HSE run on cubic KYRuH₆ (potassium yttrium ruthenium hydride) in F-43m finished: calculated E_g (direct) = 3.746 eV, isotropic shear modulus μ (Hill approximation) = 32.48 GPa, aggregate Young's modulus Y (VRH) = 83.21 GPa, C11 = 123.3 GPa, C12 = 33.18 GPa, C44 = 26.03 GPa
r²SCAN0 run on trigonal Pb₂SnSTe₂ in P-3m1 finished: calculated E_g (direct) = 1.334 eV
GGA-PBEsol run on Ca4MgTe5 in Immm, -1% biaxial strain in the (001) plane finished: calculated E_g (direct) = 1.657 eV
revTPSS run on SrZn2N2 in P-3m1 finished: calculated E_g (direct) = 0.446 eV [experimental value: band gap = 1.6 eV (powder)]
GGA-PBEsol run on SnGe2SiO8 in P-4 finished: calculated E_g (direct) = 3.338 eV
HSE run on orthorhombic Ag₂GeSiS₄ in Fmm2 finished: calculated E_g (direct) = 2.100 eV, directionally averaged hole effective mass (harmonic mean) = 0.672 m_e
DFT-LDA run on LaWN3 in P21/m finished: calculated E_g (direct) = 1.757 eV [experimental value: LaWN3 (R3c): smallest direct gap = 2.2 eV (powder)]
GGA-PBEsol run on monoclinic IrSbP in P2₁/c, ε_biax = +3% in the (001) plane finished: calculated E_g (direct) = 0.849 eV
N12 run on LiAgAl2Se3Te in P1 finished: calculated E_g (direct) = 1.960 eV
RS-DDH run on rhombohedral SrCdS₂O₈ in R-3 finished: calculated E_g (direct) = 8.464 eV
HSE06+D3(BJ) run on monoclinic Al₄SeS₃ in Cm finished: calculated E_g (direct) = 1.860 eV, directionally averaged hole effective mass (harmonic mean) = 0.526 m_e, isotropic shear modulus μ (Hill approximation) = 22.82 GPa, aggregate Young's modulus Y (VRH) = 57.25 GPa, Hill-averaged Poisson ratio = 0.254
SG4 run on rhombohedral ZrS₂ (zirconium sulfide) in R-3m, ε_biax = +1.5% in the (0001) plane finished: calculated E_g (direct) = 1.429 eV
HSE run on RbKAuAs in Ama2, at 1.5 GPa finished: calculated E_g (direct) = 1.644 eV
HSE run on tetragonal MgZnO₂ (magnesium zinc oxide) in I4₁/amd, at the lattice parameters of MgNiO₂ finished: calculated E_g (direct) = 5.237 eV [experimental value: MgZnO2 (alloy, P63mc): band gap = 4.5 eV (film)]
PBE0 run on Ta2O5 in Pmmn, at 5 GPa finished: calculated E_g (direct) = 4.951 eV [experimental value: Ta2O5 (Amm2) at ambient pressure: band gap = 4.0 eV (powder, diffuse reflectance)]
SCAN run on orthorhombic AuBiOTe in Cmme (remark: doubtful: the gap is so narrow that the bands may be crossed or inverted) finished: calculated E_g (direct) = 0.164 eV
HISS run on orthorhombic TaNb₂N₅ (tantalum niobium nitride) in Cmc2₁ finished: calculated E_g (direct) = 2.554 eV
GW (G0W0 from PBE) run on trigonal GaAl₂Sb₃ (gallium aluminum antimonide) in P3m1, at a pressure of 6 GPa finished: calculated E_g (direct) = 1.426 eV
HSEsol run on stannite Ag₂CdSnS₄ finished: calculated E_g (direct) = 1.203 eV
HSE run on SiC in P3m1, +1.5% uniaxial strain along [11-20] finished: calculated E_g (direct) = 3.822 eV, energy relative to the unstrained structure = 3.493 meV per atom, applied uniaxial stress (σ > 0 for tension) = 7.187 GPa [experimental value: unstrained SiC (3C, F-43m): smallest direct gap = 5.8 eV (X5v-X1c critical point transition, assigned with band calculation, reflectivity)]
PBE0 run on tetragonal CdAgPO₄ in I-4 finished: calculated E_g (direct) = 4.330 eV
HSE run on tetragonal K₂RbNbO₄ (potassium rubidium niobium oxide) in I-4 finished: calculated E_g (direct) = 5.078 eV
BLYP run on cubic Ta-Mn-Ir-Al compound TaMnIrAl in F-43m (remark: doubtful: the gap is so narrow that the bands may be crossed or inverted) finished: calculated E_g (direct) = 0.442 eV
HSE run on tetragonal Na₂NiSnTe₄ (sodium nickel tin telluride) in I-4 finished: calculated E_g (direct) = 0.814 eV, directionally averaged hole effective mass (harmonic mean) = 0.715 m_e